DFT-LDA gives Zr3S2Se2Te2 in P-3m1 ((0001)-plane biaxial strain: -2%) an electronic density of states near the Fermi level (within about 0.2 eV) of 0.255 states/eV per atom.
GGA-PBEsol predicts that In2GaBP4 in I-42m (same cell size and shape as In2GaBAs4) has a VRH shear modulus G of 41.80 GPa, a Young's modulus (Voigt–Reuss–Hill average) of 96.90 GPa, a C11 of 87.38 GPa, a C12 of 22.92 GPa and a C13 of 27.16 GPa.
PET-OMat-S (machine-learned potential) gives RbCrSe2O8 in P-3 a frequency of the lowest Γ-point optical mode (negative values denote imaginary frequencies) of 47.10 cm⁻¹.
r2SCAN meta-GGA predicts that Cr4Zn2CS in P-3m1 (remark: not the ground state; doubtful: it relaxed to a cell whose proportions differ from the given one's by over 8%) has a calculated band-gap energy of 0.00 eV.
MS2 predicts that CuAgAs2N4 in I-4 (same cell size and shape as CuAgP2N4) has a calculated band-gap energy of 0.58 eV.
TPSS gives thortveitite-type Mg2As2O7 a median of the optical transition energies of 10.46 eV.
r2SCAN meta-GGA gives CoMo2Si2 in C2/m an atomic volume of 13.2 Å³/atom.
mBEEF predicts that LaAu2CdGa2 in P-3m1 ([0001] axis strained by +3%, remaining dimensions unchanged) has an electronic density of states near the Fermi level (within about 0.2 eV) of 0.481 states/eV per atom.
r2SCAN meta-GGA predicts that Pt3Ni2 in P-1 (spins alternating (100) planes) has an electronic density of states near the Fermi level (within about 0.2 eV) of 1.087 states/eV per atom, a maximum atom-resolved spin moment of 0.946 μB and a relative energy E_rel (FM-initialized state taken as zero) of 85.34 meV per Ni atom.
r2SCAN meta-GGA predicts that Sr3PbH2 in Cmcm has a bulk elastic modulus of 28 GPa.
DFT-LDA predicts that 1T-VTe2 in P-3m1 has a total magnetic moment per atom of 0.00 μ_B/atom.
MS-B86bl predicts that HfNbS3Te in P3m1 ([1-100] axis strained by +1.5%, remaining dimensions unchanged) has an electronic density of states near the Fermi level (within about 0.2 eV) of 0.523 states/eV per atom.
In experiments on C8H6N2O2S4 (P-1), a = 4.733, b = 5.627, c = 10.879 Å (single crystal, 298 K, single-crystal X-ray diffraction, on the paper's own axes). HSE06+D3 predicts that C8H6N2O2S4 in P-1 (under 1 GPa) has a cell length a of 4.690 Å, a b-axis lattice constant of 5.422 Å, a unit cell dimension c of 10.46 Å, a mass per unit volume of 1.851 g/cc, a mean nearest-neighbour (NN) spacing of 1.291 Å and a shortest center-to-vertex distance in the S coordination polyhedron of 1.627 Å.
HSE06 hybrid DFT predicts that Ac2Y4O8IBr in I4/mmm has a calculated band-gap energy of 3.23 eV.
GGA-PBEsol gives LiBSe2 in I-42d a formation enthalpy of -0.57 eV/atom.
PET-OMat-S (machine-learned potential) gives CoRuAg14 in Cmmm a VRH shear modulus G of 27.24 GPa, a Young's modulus (Voigt–Reuss–Hill average) of 74.69 GPa, a Hill-averaged Poisson ratio of 0.371, a polycrystalline longitudinal sound velocity of 3.627 km s⁻¹, a polycrystalline transverse sound velocity of 1.643 km s⁻¹ and a Debye temperature from elastic constants of 213.8 K.
MGGAC predicts that Al6W5Ru in Immm has an electronic density of states near the Fermi level (within about 0.4 eV) of 0.606 states/eV per atom.
GGA-PBEsol predicts that BaAlBO3F2 in P63/m (at 4 GPa) (remark: doubtful) has a hole effective mass (harmonic mean over directions) of 4.626 m₀.
HSE06 hybrid DFT gives NbMnRhAl in F-43m a bulk elastic modulus of 227 GPa.
SevenNet-l3i5 (machine-learned potential) gives InAu2Sb in P4/mmm a formation enthalpy of -0.12 eV/atom.
PET-OMat-S (machine-learned potential) predicts that U2OsC2 in I4/mmm (+2.4% biaxial strain in the (001) plane) has a strain energy Es of 18.14 meV atom⁻¹ and a half-trace of the in-plane stress tensor (compression negative) of 7.873 GPa.
DFT-LDA predicts that Mg2Sc2Mn in I4/mmm has a total magnetic moment per atom of 0.14 μ_B/atom.
GGA-PBEsol predicts that CrCo5 in P4/mmm has an atomic volume of 10.4 Å³/atom.
GGA-PBEsol gives Rb2LiPF6 in Fm-3m a bulk elastic modulus of 44 GPa.